Calculated properties

rev-vdW-DF2 predicts that a two-dimensional crystal of InBr (space group Cmcm) (1L) has an ionization potential of 5.2 eV.

GGA-PBEsol predicts that Sr₂PH(11-20) surface (space group P3m1) (8.8 Å thick layer) has a calculated smallest direct gap of 1.355 eV.

optB88-vdW gives Sb incorporated on the S sublattice (Sb_S) (next to 3 W) in TaWS₄ (space group P-6m2) (1 out of 16) (remark: doubtful: it includes the strain energy of another functional's geometry) a substitution energy of 2.9 eV.

r²SCAN gives Ti₃Ta₃Ru₄Cu₂(10-10) surface (space group P-3m1) (3.8 Å thick layer) a density of states within about 0.2 eV of the Fermi level of 0.856 states/eV per atom.

LDA predicts that SrCaZnWO₆ (space group Pc) has a density of 6.717 g/cm³, a mean distance to the nearest neighbour of 2.021 Å, a lattice constant a of 5.451 Å, a lattice constant b of 5.562 Å, a lattice constant c of 9.435 Å and a β of the conventional cell of 125.2 °.

rVV10 predicts that a two-dimensional crystal of InGaSe₂ (space group Cm) (4-layer slab) (remark: doubtful) has an electron affinity of 4.5 eV.

MACE-MPA-0+D3(BJ) (machine-learned potential) predicts that Sr₂MgB₂O₆(100) surface (space group C2/m) (4.0 Å thick layer) has a surface energy of 1.3 J/m².

GGA-PBE gives InGa₂Bi₃ (space group P3m1) a density of states within about 0.4 eV of the Fermi level of 0.167 states/eV per atom.

GGA-PBEsol predicts that CdHg₂ZnS₄ (space group Amm2) (remark: doubtful: the gap is so narrow that the bands may be inverted) has a mean electron effective mass of 0.05 electron masses.

optB88-vdW gives a neutral O interstitial in wurtzite MgO (space group P63mc) (48-atom cell) a calculated widest gap near the Fermi level of 3.512 eV and a calculated gap between filled and empty levels of 3.512 eV. When undoped MgO (Fm-3m) is measured, the band gap is 7.8 eV.

GGA-PBEsol gives the neutral Ge vacancy (V_Ge) (site 4 of 4) in Ge₂Si₃ (space group Imm2) (30-atom host supercell) a calculated gap between filled and empty levels of 0.000 eV.

GGA-PBEsol predicts that BaTe2O6 (space group Cmcm) has a static dielectric constant of 34. Measurements on it find a static permittivity of 21 (ceramic, at microwave frequency).

rev-vdW-DF2 gives a neutral Te vacancy (site 3 of 4) in WTe2 (space group Pmn21) (24-atom cell, Te-rich) (remark: doubtful: it includes the strain energy of another functional's geometry) a formation energy of 2.6 eV.

non-SCC DFTB (tight binding) gives alpha-cristobalite SiO₂(100) surface (space group P4₁2₁2) (5.0 Å thick layer) a surface energy of 0.9 J/m². In experiments on SiO2 (amorphous), the mean surface energy is 0.27 J/m² (surface enthalpy).

PW91 predicts that the neutral Cs vacancy (V_Cs) in cubic CsO₄Cl (supercell size: 24 atoms, reference: pure elements) (remark: doubtful: it includes the strain energy of another functional's geometry) has a formation energy of 5.8 eV.

LDA gives a two-dimensional crystal of rhombohedral Sb₂Se₃ (3-layer slab) (remark: doubtful: the gap is so narrow that the bands may be crossed or inverted) a calculated band gap of 0.1 eV. When bulk Sb2Se3 (orthorhombic, Pnma) is measured, the band gap is 1.2 eV (0 K, approximate).

HSE06@PBE predicts that Sn2GeSi3N8 (space group R3m) has a calculated band gap of 2.8 eV.

PBE+D3(BJ) gives a neutral H interstitial (Hᵢ) in W₄SSe₇ (space group P3m1) (36-atom host supercell) a largest shift of a host atom of 0.048 Å.

GGA-PBEsol gives Al₃InGa₄As₈ (space group R3m) a hole mass (harmonic mean over directions) of 0.112 m_e and an energy of mixing from InGaAs2 and AlGaAs2 in the R3m structure of 2.970 meV/atom.

PBE+D3(BJ) gives wurtzite AlN(10-10) surface (space group P6₃mc) (8.1 Å thick layer) an ionization potential of 5.6 eV. In the lab, AlN (P63mc) shows an ionisation energy of 9.5 eV (air-exposed epitaxial film, unchanged after sputter and anneal, synchrotron ARUPS).

GGA-PBE predicts that ScCu₃In₂O₆ (space group C2/m) has a mean electron effective mass of 0.62 electron masses.

GGA-PBEsol gives HfNbCN(11-20) surface (space group R3m) (9.5 Å thick layer) (remark: doubtful) a density of states within about 0.2 eV of the Fermi level of 0.284 states/eV per atom.

GGA-PBEsol predicts that N incorporated on the C sublattice (N_C) (next to 4 Nb and 2 Ta) in Ta₂NbC₃ (space group I4/mmm) (1 out of 15) has a density of states within about 0.4 eV of the Fermi level of 0.327 states/eV per atom.

r²SCAN predicts that YSn3 (space group Pm-3m) has a mean Fermi velocity of 7.944 10⁵ m/s.

WC gives a (10-10) film of Sc2Pb (about 9 Å thick, with Hf for the outermost Sc) a calculated band gap of 0.0 eV.

GGA-PBEsol predicts that KCu₃S₂(100) surface (space group C2/m) (19.8 Å thick layer) has an ionization potential of 3.5 eV.

GGA-PBEsol gives InGa₂Al₃P₆ (space group Cm) a volume of 21 Å³ per atom.

r²SCAN predicts that TiVO₄(100) surface (space group P-42₁m) (4.6 Å thick layer) has a work function of 5.5 eV.

LDA gives Ga incorporated on the Si sublattice (Ga_Si) (next to 4 Si and 4 Zr) in C49 ZrSi₂ (biaxial ε_∥ = +1.2% on (001), doping level 1/20) (remark: doubtful: it includes the strain energy of another functional's geometry) a substitution energy of -0.1 eV.

LDA predicts that epsilon-Au₃In(001) surface (10.2 Å thick layer) has a surface energy of 0.9 J/m².

PBEsol+D3 gives SnSiO₄ (space group P2₁/c) a calculated smallest direct gap of 1.850 eV.

PET-OMAD-S (machine-learned potential) predicts that a two-dimensional crystal of AuTlI₄ (space group P2₁/c) (1L) (remark: doubtful: it includes the strain energy of another functional's geometry) has a formation energy of -0.3 eV per atom.